First-principles data

Formula	Symmetry	System	observed	Theory	Remark	Result
TlGaS2	P3m1	nanosheet, 2-layer	bulk TlGaS2 (monoclinic layered, C2/c): band gap = 2.55 eV (10 K)	HSE06@PBE	-	theoretical bandgap 1.19 eV
TaZrS4	P2/m	nanosheet, 4-layer	-	PBE+D3(BJ)	-	work function φ 5.24 eV
In2GaAl2As5	R3m	-	-	MACE-MPA-0 (machine-learned potential)	without LO-TO splitting	highest Γ-point phonon frequency 344 cm⁻¹
Sb2S3	R-3m	nanosheet, 1-layer-thick film	-	PBE+D3	-	electron affinity (EA) 4.90 eV